DFT results

* Au4Cu3Li (I4/mmm): r²SCAN average volume per atom 14.5 Å3/atom
* Be2HgZnTeSe3 (Cm): r²SCAN average electron effective mass 0.15 m₀
* ordered GeS$_{0.25}$Se$_{0.5}$Te$_{0.25}$ (P4mm, No. 99): mTASK (remark: doubtful: the gap is so narrow that the bands may be inverted) average electron effective mass 0.15 m₀
* purple plague (AuAl$_2$) (Fm$\bar{3}$m, No. 225), +2% biaxial strain in the (111) plane: MACE-MPA-0 (machine-learned potential) strain energy per atom 8.980 meV per atom, avg. in-plane stress (+ = tension) 3.765 GPa
* full-Heusler MnNi$_2$Sb: r²SCAN total magnetic moment per atom 1.07 μB/atom; vs experimental value: saturation moment per atom = 0.8175 μB (low-temperature magnetization)
* weberite-type La$_3$NbO$_7$ (Pnma, No. 62): HSE06 calculated smallest valence-to-conduction band gap at the same k-point 4.414 eV
* Zr$_5$Si$_4$ (R$\bar{3}$m, No. 166): r²SCAN calculated energy band gap 0.00 eV
* TaNiSi2 (Cmcm), on the lattice of ZrNiSi2: PBEsol density of states within about 0.2 eV of the Fermi energy 0.462 states/eV per atom, Voigt–Reuss–Hill shear modulus 47.15 GPa, Young's modulus (Voigt–Reuss–Hill average) 126.7 GPa, isotropic Poisson ratio (VRH) 0.343, v$_L$ (polycrystal) 4.804 km s⁻¹, aggregate shear-wave velocity V$_S$ 2.347 km s⁻¹
* Pb2MgSe3 (Immm), +1% biaxial strain in the (001) plane: DD-r²SCANH calculated energy band gap 1.24 eV
* Ni$_2$AgCu$_5$ (C2/m, No. 12), +2% biaxial strain in the (010) plane, other dimensions held: HISS density of states within about 0.2 eV of the Fermi energy 0.214 states/eV per atom, spin polarization near the Fermi level -7.87 %, maximum local spin moment 0.966 Bohr magnetons
* Sr$_2$VO$_4$ (I4/mmm, No. 139), on the lattice of Sr2SiO4: LDA density of states within about 0.2 eV of the Fermi energy 0.314 states/eV per atom, spin polarization near the Fermi level 68.62 %, maximum local spin moment 0.530 Bohr magnetons
* cubic Hf3N4 (I-43d), +1.2% uniaxial strain along [111]: GLLB-SC hole effective mass (harmonic mean over directions) 0.553 m₀
* Ga$_5$N$_2$PBi$_2$ (R3m, No. 160): r²SCAN average volume per atom 20.0 Å3/atom
* Hg3PbS2Se2 (Cmm2): r²SCAN absorption edge at α = 10 μm⁻¹ 1.746 eV, R at 589 nm 33.96 %, optical constant n at 589 nm 3.502, optical constant n at 193 nm 1.635, k at 193 nm 1.361
* VTe (Cmcm, No. 63): PBEsol+U maximum local spin moment 2.468 Bohr magnetons
* In$_2$S$_3$ (R$\bar{3}$m, No. 166): r²SCAN+D3(BJ) a 3.800 Å, lattice parameter c 26.86 Å, volumetric mass density 4.831 g/cm^3, average nearest-neighbor distance ⟨d$_{NN}$⟩ 2.572 Å; vs experimental value: In2S3 (β, I41/amd): density = 4.63 g/cm³ (300 K)
* IrTi$_4$Al$_5$ (P4/mmm, No. 123): PBEsol ΔH$_f$ -0.50 eV per atom
* V$_2$WC$_2$ (Cmc2$_1$, No. 36): PBEsol ΔH$_f$ -0.39 eV per atom
* L12 CrPt$_3$: PBEsol density of states within about 0.2 eV of the Fermi energy 1.181 states/eV per atom, mean Fermi speed 2.991 10⁵ m/s, spin polarization near the Fermi level 58.36 %, Voigt–Reuss–Hill shear modulus 114.0 GPa, Young's modulus (Voigt–Reuss–Hill average) 299.2 GPa, second-order elastic constant C$_{11}$ 382.9 GPa
* Cs2InCrBr6 (Fm-3m): HSE06 (remark: not the ground state) total magnetic moment per atom 0.30 μB/atom
* Mg$_4$Pt$_2$Ag (R$\bar{3}$m, No. 166), -2.4% biaxial strain in the (0001) plane: HSE03 calculated energy band gap 0.00 eV
* Li3Sn (Fm-3m): LDA ΔH$_f$ -0.45 eV per atom
* W2MoSe4Te2 (P3m1), +1.5% biaxial strain in the (0001) plane: HSE06+D3 (remark: doubtful) hole effective mass (harmonic mean over directions) 0.942 m₀
* Sr$_2$SnMg$_2$Se$_5$ (I4mm, No. 107): MACE-MPA-0 (machine-learned potential) ΔH$_f$ -1.32 eV per atom